First-principles data

[PBE+D3] triclinic Cd5Zn5S2Te8 in P1, neutral point defect Zn_i, pure-element reservoirs, 40-atom supercell (remark: doubtful: it includes the strain energy of another functional's geometry): defect formation energy = 1.5 eV
[r2SCAN] Mn3Sn in P63/mmc, (0001) surface, 8.5 Å film (remark: doubtful: it includes the strain energy of another functional's geometry): surface energy = 0.9 J/m²
[PW91] BSb, point defect Ge_B in a sheet, 1 out of 16 (remark: doubtful): electron affinity = 4.5 eV
[PBE0@PBE] MgZn2Te3 in Imm2, neutral Te vacancy (next to 2 Mg and 2 Zn), 30-atom cell: calculated widest gap near the Fermi level = 3.141 eV, calculated gap between filled and empty levels = 3.141 eV
[LDA] monoclinic YNbO4(001) slab in P2/c, 10.6-Å-thick slab: ionization potential = 7.4 eV
[PBEsol] cubic AlN in Fm-3m: calculated smallest direct gap = 5.592 eV [lab value: AlN (F-43m): smallest direct gap = 5.93 eV (film, spectroscopic ellipsometry)]
[PBE] trigonal HgZnS2 in P3m1, neutral point defect V_Hg (site 3 of 3), 36-atom host supercell: calculated widest gap near the Fermi level = 0.341 eV, calculated gap between filled and empty levels = 0.000 eV
[rev-vdW-DF2] WN in P3m1, neutral N vacancy, under +1% of biaxial strain in the (0001) plane, 36-atom cell, W-rich (remark: doubtful: it includes the strain energy of another functional's geometry): defect formation energy = -0.7 eV
[Buckingham (force field)] rutile TiO2(001) slab in P4_2/mnm, 5.8-Å-thick slab: surface energy = 2.3 J/m² [lab value: TiO2 (rutile, P42/mnm): mean surface energy = 2.2 J/m² (anhydrous surface)]
[LDA] Bi2Sb2SeS5, two-dimensional (2D) nanosheet: electron affinity = 5.6 eV
[r2SCAN] orthorhombic Ta2O5(010) slab in Pmmn, 13.0-Å-thick slab: ionization potential = 5.9 eV
[PBE] rhombohedral MgZnO2(10-10) slab in R-3m, 3.5-Å-thick slab: surface energy = 1.4 J/m²